Simulation summary

According to HISS+SOC, the (010) face of In2Au2Sn [P21/m] (slab thickness = 4.7 Å) (remark: doubtful: it includes the strain energy of another functional's geometry) has a surface energy per unit area of 0.74 J m-2. According to HSE06, a niobium-for-zinc substitution (Nb_Zn) in chalcopyrite zinc silicon arsenide (6.25% Nb-doped) (remark: doubtful) has a theoretical largest energy gap near the Fermi level of 0.654 eV. Measurements on undoped ZnSiAs2 (I-42d) find a band gap of 1.7 eV. At the PET-OMat-S (machine-learned potential) level, the (11-20) face of ordered Mg2IrGe0.5Si0.5 [P-6m2] (slab thickness = 4.2 Å) shows a surface energy per unit area of 1.09 J m-2. At the PBEsol level, a neutral Ni vacancy (next to 2 Mo and 10 Ni) in MoNi8 [I4/mmm] (27-atom cell) shows a near-Fermi-level density of states (DOS, window half-width ≈ 0.4 eV) of 1.237 states/eV per atom. According to HSEsol, an arsenic-for-carbon substitution (As_C) (next to 3 H) in H6NC2OCl [P21/m] (site fraction 1/8) has a theoretical largest energy gap near the Fermi level of 3.485 eV, a theoretical energy gap between occupied and unoccupied states of 1.901 eV, a total spin moment m_s of the cell of 1 μ_B and a maximum local spin moment of 0.279 μ_B. According to BEEF-vdW, pentavanadium octasulfide [C2/m] has a near-Fermi-level density of states (DOS, window half-width ≈ 0.4 eV) of 0.724 states/eV per atom, a spin polarization near E_F of 15.21 % and a maximum local spin moment of 1.709 μ_B. In the lab, V5S8 (C2/m) shows an ordered moment of 1.5 μB (for V, neutron diffraction). At the r²SCAN+rVV10 level, an arsenic-for-tellurium substitution (As_Te) (site 2 of 4) in ordered W0.5Mo0.5STe [Pm] (site fraction 1/8) shows a unit-cell parameter a of 5.773 Å, a lattice constant b of 3.331 Å, a unit-cell parameter c of 13.44 Å, a doped-site bond distance d_avg, averaged over the 3 nearest neighbours of 2.548 Å and an atomic volume change ΔΩ/Ω_0 of -2.295 %. At the r2SCAN level, ordered Na0.5Li0.5VSe1.5S0.5 [C2/m] shows a harmonic average of the effective mass of holes over crystal directions of 1.200 m_0 and a NaLiV2S4–NaLiV2Se4 mixing energy (P-3m1 endmembers as reference) of 8.410 meV/atom. At the HSE06 level, the (110) face of HfTi2AlN [Cmcm] (slab thickness = 6.0 Å) shows a near-Fermi-level density of states (DOS, window half-width ≈ 0.2 eV) of 0.696 states/eV per atom. According to vdW-DF2, a neutral germanium vacancy (V_Ge) (6-fold site) in IrPtGe2 [P21/m] (32 atoms/cell) has a near-Fermi-level density of states (DOS, window half-width ≈ 0.4 eV) of 0.340 states/eV per atom. According to r²SCAN+rVV10, a neutral iron vacancy (V_Fe) in CaFeOSe [Pnma] (32 atoms/cell) has a total spin moment m_s of the cell of 4 μ_B and a maximum local spin moment of 3.593 μ_B. At the HSE06 level, In substituting for Tl (next to 3 S) in Tl3SCl [C2/m] (1 in 18) (remark: doubtful: it includes the strain energy of another functional's geometry) shows a substitutional energy of -0.02 eV. At the MACE-MPA-0 (machine-learned potential) level, Sc3Au2Al3Zn [Cm] shows an enthalpy of formation of -0.62 eV per atom. At the HSE06 level, the (001) face of Mg4YPt2 [P42/mnm] (slab thickness = 11.1 Å) (remark: doubtful: it includes the strain energy of another functional's geometry) shows a surface energy per unit area of 1.10 J m-2. At the PET-OMAD-S (machine-learned potential) level, a silicon-for-phosphorus substitution (Si_P) (site 1 of 6) in ordered In0.5Al0.5P [Pm] (site fraction 1/12) shows a substitutional energy of 1.79 eV. According to HSE06, Sn substituting for Si in Ta5B2Si [Fmmm] (1 in 4) has a near-Fermi-level density of states (DOS, window half-width ≈ 0.4 eV) of 0.249 states/eV per atom.